monoclinic Mg4VO5 (No. 12)
functional: r2SCAN+U, with HSE06's ε∞
ω_max(Γ) with LO–TO splitting: 708 cm⁻¹
largest principal refractive index: 1.88

monoclinic Zn2Al2S5 (No. 4)
functional: HSE06
computed electronic band gap: 4.3 eV

2H-TaTe2 (No. 194)
functional: r2SCAN, from the optical spectrum
plasma frequency of the conduction electrons: 2.25 eV
experimental value: TaTe2 (C2/m): plasma energy = 2.83 eV (in the basal plane, 300 K, ab-plane reflectance)

rhombohedral CaBi2Se4 (No. 166)
functional: AMSET without the carriers' screening of phonons (r2SCAN's bands fitted to HSE06's, with spin-orbit coupling)
μe (AMSET, 600 K): 62 cm²/(V s)
AMSET-calculated power factor (PF) at 600 K, maximised over electron concentration: 2.4 μW/(cm K²)
AMSET-predicted Seebeck coefficient α at 600 K for 10¹⁹ cm⁻³ electron doping: -174 μV/K
ZT at optimal n-type doping (T = 600 K, assumed κL): 0.13
AMSET-calculated n-type mobility at 600 K along the axis with the second-highest mobility: 83 cm²/(V s)
polar optical phonon scattering rate of electrons in the pure crystal at 600 K: 137.6 per ps

rhombohedral AgScSeS (No. 160)
functional: r²SCAN
computed direct gap Eg^dir: 2.04 eV

monoclinic ordered Mg0.6Hg0.4Se (No. 5)
functional: r²SCAN
volume: 27 Å3/atom

tetragonal AgZn2InTe4 (No. 121)
functional: r2SCAN, without spin-orbit coupling, averaged at 300 K, over all directions
direction-averaged hole mass: 0.51 mₑ

YCu4Zn8 (I4/mmm), (110) surface
functional: r²SCAN
vacuum work function: 4.1 eV

rhombohedral BaSrNBr (No. 166)
functional: HSE06
computed direct gap Eg^dir: 2.44 eV
volumetric mass density: 4.94 g/cm³
energy above the lowest-energy combination of other phases: 9 meV per atom

monoclinic NdFeGe2 (No. 11)
functional: r²SCAN
volumetric mass density: 7.44 g/cm³
energy above the lowest-energy combination of other phases: 53 meV per atom
Fermi-level density of states: 0.55 per eV per atom

monoclinic NiSiO3 (No. 15)
functional: r2SCAN+U
volume: 11 Å3/atom

monoclinic Hf5N2 (No. 15)
functional: r2SCAN, intrinsic part, bands filled at 300 K
r2SCAN spin Hall conductivity with spin polarization parallel to the spin current: 92 ħ/e S/cm
r2SCAN SHC: -196 ħ/e S/cm

tetragonal SrHfN2 (No. 129)
functional: r²SCAN
high-frequency dielectric constant ε∞ (r2SCAN): 6.00

Na6Au2Zn (R-3m)
functional: r²SCAN
volumetric mass density: 4.43 g/cm³
energy above the lowest-energy combination of other phases: 16 meV per atom
energy of cohesion: 1.83 eV atom⁻¹
Fermi-level density of states: 0.22 per eV per atom

monoclinic Cu2GeS3
functional: r2SCAN+rVV10
volume: 18 Å3/atom

MgGa10O16 (R3m), temperature: 300
functional: Boltzmann equation in the hybrid HSE06
direction-averaged lattice thermal conductivity κ_lat at 300 K from the HSE06 phonon BTE: 12.49 W/m·K
lattice thermal conductivity along the least conductive direction at 300 K (BTE, HSE06): 12.18 W/m·K
ratio of κL along the most conductive direction to that along the least conductive at 300 K (Boltzmann transport, HSE06): 1.08
average fractional linewidth Γ/ω at T = 300 K from the HSE06 phonon BTE: 1.73 %
κC/(κP + κC) at 300 K (phonon BTE, HSE06): 7.60 %

monoclinic C6O3N6 (No. 4)
functional: r2SCAN+rVV10
elastic shear modulus: 4 GPa
elastic modulus: 10 GPa

τ-MnAl
functional: r2SCAN+DMFT at 600 K with a fixed double counting
relative change in resistivity for a tenfold reduction in the assumed scattering rate: 7 %
thermoelectric power factor S²σ of the paramagnetic phase at 600 K from DMFT: 0.0 μW/(cm K²)
κe (DMFT, 600 K): 9.59 W/m·K

EuCuTeF (P4/nmm)
functional: r²SCAN
volumetric mass density: 7.43 g/cm³
energy of cohesion: 4.36 eV atom⁻¹

tetragonal BiGa2Se4 (No. 126)
functional: perturbation theory (r2SCAN)
ε_inf specified in the AMSET settings: 8.0

OsSbSe (P21/c)
functional: HSE06
computed direct gap Eg^dir: 1.95 eV

rhombohedral CaHfN2 (No. 166)
functional: HSE06
computed direct gap Eg^dir: 2.34 eV

rhombohedral Bi2SnTe4 (No. 166), temperature: 600, bands: hse06, doping: 20
functional: Boltzmann transport at a constant relaxation time (r2SCAN's bands fitted to HSE06's, with spin-orbit coupling)
maximum p-type power factor at 600 K (τ = 10 fs): 52.1 μW/(cm K²)
best-axis power factor S²σ at optimal hole doping at 600 K for a relaxation time of 10 fs: 52.9 μW/(cm K²)
p-type power factor anisotropy at 600 K (best-axis peak over worst-axis value at the same doping): 1.0

triclinic CdBiAs (No. 1)
functional: r2SCAN+rVV10
formation energy from the elements: 0.1 eV atom⁻¹